DFT results

We ran v2-sregTM on a Pb dopant on an Al site (site 3 of 3) in ZnAl6SnN8 (P-42m, tetragonal) (1 in 12) (remark: doubtful: the moment doesn't fit the electron count, so bands are partly filled on this k-mesh) and found that its total spin moment per cell is 0.773 μ_B and its highest spin magnetic moment among all atomic sites is 0.109 μ_B.
When a Ga dopant on a Zn site (site 1 of 3) in Ba2PdZn4Ge3 (C222, orthorhombic) (1 in 12) is calculated with TM, the DOS within ~0.4 eV of EF is 0.280 states/eV per atom.
When a neutral Te vacancy (next to 2 Ni) in NiSnTe4 (P2/m) (24-atom cell, from the pure elements) is calculated with DFT (LDA) (remark: doubtful: it includes the strain energy of another functional's geometry), the energy of formation is 1.08 eV.
When a Sb dopant on a Te site (site 1 of 2) in Cd6SSe3Te2 (Pm, monoclinic) (1 in 8) is calculated with BEEF-vdW (remark: doubtful: it includes the strain energy of another functional's geometry), the energy of substitution is 1.50 eV.
When Sb substituting for W in D019 WIr3 (P63/mmc) (25% Sb) is calculated with optB86b-vdW, the DOS within ~0.4 eV of EF is 0.560 states/eV per atom.
When the InSbSe3 (100) surface (Pnma, orthorhombic) (10.1 Å film) is calculated with PET-OMAD-S (machine-learned potential), the surface energy σ is 0.30 J m-2.
We ran PET-OMAD-S+D3(BJ) (machine-learned potential) on ordered Cd0.2Hg0.8Te (I-4m2, tetragonal) (remark: without LO-TO splitting) and found that its top zone-centre optical mode is 157 cm^-1. In the lab, Cd0.2Hg0.8Te (alloy, F-43m) shows a highest zone-centre phonon of 153.7 cm⁻¹ (film, 30 K, far-infrared reflectivity).
When the (11-20) surface of Y2TeS (R3m) (5.9 Å film) is calculated with WC (remark: doubtful: it includes the strain energy of another functional's geometry), the surface energy σ is 1.04 J m-2.